Calculated properties

At the HSE06 level, rhombohedral MgCd3SeTe3 (R3m) (remark: doubtful: it includes the strain energy of another functional's geometry) shows a ΔEf of -0.75 eV atom⁻¹.
At the LAK level, monoclinic Lu2AlNbO7 (Cm) (+0.8% biaxial strain parallel to (001)) (remark: doubtful) shows an electron effective mass of 2.79 m₀.
At the PBEsol level, monoclinic La4WAs2Te (P2/m) shows a near-Fermi-level density of states (DOS, window half-width ≈ 0.2 eV) of 0.955 states/eV per atom, an arithmetic mean of the Voigt and Reuss shear moduli of 29.73 GPa, an E_Hill of 77.57 GPa, an isotropic Poisson ratio (VRH) of 0.305, a longitudinal acoustic velocity (polycrystalline average) of 3.823 km/s and a polycrystalline shear wave velocity of 2.026 km/s.
According to r2SCAN, trigonal Cr2Se3 (chromium(III) selenide) (P-31c) has an a of 6.333 Å, a c-axis length of 11.78 Å, a volumetric mass density of 5.537 g/cc, an average nearest-neighbor distance of 2.521 Å, a shortest Cr–neighbor distance in the first coordination shell of 2.514 Å and a longest Cr bond length in the first coordination shell of 2.566 Å. As measured, Cr2Se3 (M (monoclinic, I2/m), C2/m) has a density of 5.8 g/cm³.
At the HSE06 level, monoclinic Ba3TaSe6 (C2/m) shows a near-Fermi-level density of states (DOS, window half-width ≈ 0.2 eV) of 0.344 states/eV per atom.
At the RPA@r²SCAN level, cubic V2CrFe (Fm-3m) shows a ΔEf of -0.14 eV atom⁻¹.
According to PBEsol, orthorhombic Li2SnTe3 (Imm2) has an electron effective mass of 0.25 m₀.
At the PBEsol level, hexagonal LiNbO2 (lithium niobite) (P63/mmc) (+3% strain along the [1-100] axis, no transverse cell relaxation) shows an electron effective mass of 1.18 m₀.
According to r2SCAN, tetragonal Na2TlAsO4 (I-42m) has a volume per atom of 15.5 A^3/atom.
At the r2SCAN level, cubic magnesium germanide shows a volume per atom of 21.4 A^3/atom.
According to r2SCAN, orthorhombic ScNbRu (Pmmm) has a volumetric mass density of 7.656 g/cc, an average nearest-neighbor distance of 2.760 Å, an a of 4.465 Å, a lattice parameter b of 4.580 Å, a c-axis length of 10.14 Å and a mean distance between the Nb site and its first-shell neighbors of 2.939 Å.
At the LDA level, monoclinic MgLi2SiS2Se2 (C2) shows a volume per atom of 20.7 A^3/atom.
According to SCAN, thiospinel copper thiochromite (initial space group Fd-3m) has a near-Fermi-level density of states (DOS, window half-width ≈ 0.4 eV) of 0.329 states/eV per atom and a largest local spin magnetic moment μ_spin of 2.850 μ_B.
According to r2SCAN, monoclinic GaNbO4 (gallium niobate) (C2/m) has an electron effective mass of 1.77 m₀.
At the PBEsol+DMFT level, orthorhombic SrCuNiP2 (F222) (F222 ordering) shows a largest persistent d-electron local moment in the paramagnet of 0.074 μ_B, an instantaneous d-shell moment (maximum over sites) of 0.955 μ_B and a quasiparticle mass enhancement factor m*/mb of 1.197.
According to PBEsol, trigonal Hf3MnCo2 (P-3m1) has a near-Fermi-level density of states (DOS, window half-width ≈ 0.4 eV) of 0.705 states/eV per atom, a degree of spin polarisation around EF of 15.28 % and a largest local spin magnetic moment μ_spin of 0.866 μ_B.
At the mTASK level, monoclinic VMo2PtTe8 (P2/m) (remark: doubtful) shows a net spin moment of 0.16 Bohr magnetons per atom.
According to mBEEF, orthorhombic BeAsP (Pna21) has an electron effective mass of 0.47 m₀.
According to r2SCAN, TlSe-type InGaSe2 (I4/mcm) (ε_[110] = +0.8%, uniaxial) has an a of 8.141 Å, a c-axis length of 6.323 Å, a volumetric mass density of 5.429 g/cc, an average nearest-neighbor distance of 2.615 Å, a shortest In–neighbor distance in the first coordination shell of 3.162 Å and a longest In bond length in the first coordination shell of 3.450 Å. In the lab, unstrained InGaSe2 (I4/mcm) shows a = 8.051, c = 6.317 Å (X-ray diffraction).
According to PBEsol, Cu2NiSn (P4/mmm) (remark: without LO-TO splitting) has a highest optical phonon frequency at Γ of 226 1/cm.
According to PBEsol, tetragonal CaLiGa3 (I-4m2) has a lowest ω_opt(Γ) (< 0 if imaginary) of 91.55 1/cm.
At the PBEsol+DMFT level, tetragonal ScMnPt2 (P4/mmm) (-3.6% biaxial strain parallel to (001)) shows a largest persistent d-electron local moment in the paramagnet of 3.521 μ_B and an instantaneous d-shell moment (maximum over sites) of 3.674 μ_B.
At the HISS level, tetragonal CoNi4 (I4/m) (strained +4.5% in shear between [110] and [001]) shows a net spin moment of 0.98 Bohr magnetons per atom.
At the HSE06 level, trigonal Hg3Zn5S6Se2 (P3m1) shows a calculated bandgap of 0.73 eV.